Formula; Space group; System; Method; Theoretical band gap [eV]; measured
SrPb5S6; No. 12; at 1.5 gigapascals; HSE06 hybrid DFT; 1.5; -
ScBiS2; No. 15; -; HSE06 hybrid DFT; 0.0; -
Cu2InAlTe4; I-4; -; HSE12; 1.9; -
Ti4InSiN2; No. 187; -; HSE12s+SOC; 0.0; -
InSb3STeSe4; No. 8; -; evGW@r2SCAN; 0.7; -
HfNbCr4; No. 216; ε_biax = +3% in the (110) plane; DFT (PBEsol); 0.0; -
CrNiF6; No. 148; -; rMS-RPBEl; 0.4; -
TiCoS2; No. 162; -; WC; 0.0; -
LiIn2SbTe2; No. 119; -; DFT-LDA; 0.2; -
MgPt4PdSb; P4/mmm; -; MS-B86bl; 0.0; -
TiRhAs; No. 216; -; M08-HX; 3.5; -
CsIO3; R3m; -; GW (G0W0 from PBE); 5.0; band gap 4.2 eV (powder)
Cs2KRbPt2C4; Cm; -3% biaxial strain in the (010) plane; SCAN0; 2.3; -
Cd4Zn2SSe5; P3m1; -; PBE0+SOC; 2.2; -
CsBr2; C2/m; on the lattice of FrBr2; LAK; 2.4; -
Y2CS; No. 160; -; HSE06 hybrid DFT; 1.1; -
SrPdF6; No. 166; -; HSE06 hybrid DFT; 4.1; -
Cs2KLa3Te3Se3; No. 1; -; HSE06 hybrid DFT; 2.6; -
MgVO3; No. 63; ε_biax = +1.6% in the (100) plane, all other strains zero; HISS; 5.4; -
KNa2Bi; No. 225; in the unit cell of KNa2Sb; SCAN; 0.6; -
Ti5NbC3N3; P3m1; -; HSE06 hybrid DFT; 0.0; -
Ta6RuCo; No. 200; -; optB86b-vdW; 0.0; -
TiAu2Zn; No. 123; -; HISS; 0.0; -
ordered Mg0.2Cd0.8Se0.4Te0.6; No. 160; at 2 gigapascals; r2SCAN+rVV10; 0.8; -
FrGaO2; No. 122; -; DFT (PBEsol); 2.8; -
ordered Ge0.75Si0.25; No. 164; -; r2SCAN meta-GGA; 0.4; -
Lu2Ni2Al; No. 71; -; optB88-vdW; 0.0; -
tetragonal TlInTe2; No. 140; at 3 gigapascals; HSE06 hybrid DFT; 0.6; TlInTe2 (I4/mcm) at ambient pressure: band gap 0.86 eV (indirect)
GaB2AlN3As; Pm; -; HSE06 hybrid DFT; 0.9; -
FeGa2Si; No. 194; ε_biax = -2.4% in the (0001) plane; PBEsol+DMFT; 0.0; -
w-BN; -; -; DD-r2SCANH; 7.4; BN (hexagonal, P63/mmc): band gap 5.97 eV (bulk)
ZrTaSi; P-62m; -; DFT-LDA; 0.0; -